First-principles data

When orthorhombic Cs₂HgSe₂ [Pbam] is calculated with revPBE+D3, the lattice constant a is 8.305 Å, the lattice constant b is 10.449 Å and the lattice constant c is 4.778 Å. In the lab, it shows a = 8.185, b = 10.33, c = 4.711 Å (100 K, diffraction, on the paper's own axes).
We ran LAK on C15 RbBi₂ and found that its lattice constant a is 9.837 Å. Measurements on it find a = 9.601 Å (C15 Cu2Mg type).
We ran revTPSS on chernovite (YAsO₄) and found that its lattice constant a is 7.105 Å and its lattice constant c is 6.313 Å. When it is measured, a = 7.039, c = 6.272 Å (chernovite, single crystal).
We ran r2SCAN+D3 on orthorhombic TmFeO₃ and found that its lattice constant a is 5.550 Å, its lattice constant b is 7.518 Å and its lattice constant c is 5.175 Å. In experiments on it, a = 5.576, b = 7.584, c = 5.251 Å (diffraction, on the paper's own axes).